First-principles data

## Ga2SbAs [Pna21]
r2SCAN+rVV10 results
bulk modulus B_0: 64 GPa

## orthorhombic BaSc₂Te₄ [Pnma], temperature: 300
Boltzmann equation in PET-MAD, on a structure that the potential relaxed and DFT didn't results
MLIP-BTE fraction of phonon thermal conductivity arising from intermode tunneling at 300 K: 10.55 %
four-phonon scattering fraction for heat-carrying phonons at 300 K (BTE, MLIP): 7.7 %
MFP below which phonons contribute 50% of κ_lat at 300 K (ML potential, BTE): 21.5 nm
lattice thermal conductivity κ_a at 300 K (Boltzmann transport, ML potential): 1.53 W m-1 K-1
lattice thermal conductivity along the b axis at 300 K from the Boltzmann transport equation with a machine-learning potential: 3.11 W m-1 K-1
c-axis lattice thermal conductivity at 300 K from the Boltzmann transport equation with a machine-learned potential: 1.66 W m-1 K-1

## monoclinic boron oxide [Cc], temperature: 300
Boltzmann equation in r2SCAN results
directionally averaged lattice contribution to the thermal conductivity at 300 K (DFT, r2SCAN): 92.1 W m-1 K-1
lowest directional κ_L at 300 K (r2SCAN, phonon BTE): 78.56 W m-1 K-1
κ_L,max/κ_L,min at 300 K (r2SCAN, BTE): 1.40
mean relative phonon linewidth at 300 K (BTE, r2SCAN): 0.39 %
relative coherence contribution to the lattice thermal conductivity at 300 K (BTE, r2SCAN): 0.25 %
measured: B2O3 (amorphous): thermal conductivity 0.52 W/(m K) (298 K, hot-wire)

## Fe6SiB2 [Immm]
r2SCAN meta-GGA results
formation energy: -0.18 eV atom⁻¹

## cubic Mn₃NTe [Pm3̄m]
r2SCAN meta-GGA results
volumetric mass density: 6.72 g/cm³
energy relative to the most stable decomposition products: 222 meV/atom
atomization energy per atom: 3.67 eV atom⁻¹
electronic DOS g(E_F): 0.58 per eV per atom

## tetragonal Zn₂GeSiAs₄ [I4̄]
HSE06 hybrid DFT results
calculated smallest direct band-gap energy E_g,dir: 1.52 eV

## monoclinic Fe₂CoNi [P2/m], (113) face
r2SCAN meta-GGA results
surface formation energy: 2.44 J m-2

## tetragonal MnSnGeO₆ [P4₂nm]
r2SCAN+U results
remark: without scattering by spins
lattice thermal conductivity along the a axis at 300 K from the Boltzmann transport equation with r2SCAN+U: 21.20 W m-1 K-1
lattice thermal conductivity along the b axis at 300 K (BTE, r2SCAN+U): 21.20 W m-1 K-1
c-axis lattice thermal conductivity at 300 K from the Boltzmann transport equation with r2SCAN+U: 26.51 W m-1 K-1
maximum directional κ_L at 300 K from the r2SCAN+U phonon Boltzmann transport equation: 26.51 W m-1 K-1
average κ_L at 300 K without isotope scattering (r2SCAN+U, phonon BTE): 23.81 W m-1 K-1

## triclinic Ga₂OCl₄ [P1̄], (111) face
r2SCAN+rVV10 results
surface formation energy: 0.23 J m-2

## Heusler Ru₂TiAl
r2SCAN meta-GGA results
imaginary part of the interband dielectric function averaged over 800–2500 nm: 12.5
volume-normalized absorption cross-section of a small spherical particle in water, averaged over λ = 700–1350 nm: 7.3 μm² per μm³
volume-normalized absorption cross-section of a small spherical particle in water, averaged over λ = 400–700 nm: 6.6 μm² per μm³

## MnCo6Ni [Fm-3m]
r2SCAN meta-GGA results
largest atom-resolved magnetic moment: 3.40 μB
magnetization: 2.00 T
abs(P(E_F)): 41 %
energy gain of the FM state over the most stable alternative spin configuration: 84 meV per magnetic atom

## rhombohedral titanium(III) oxide [R3̄c]
a learned potential, at 300 K with vibrations, on a structure that the potential relaxed and DFT didn't results
finite-temperature volume V at 300 K (MLIP, vibrations included): 10.40 A^3/atom
measured: volume 10.44 Å³/atom (diffraction)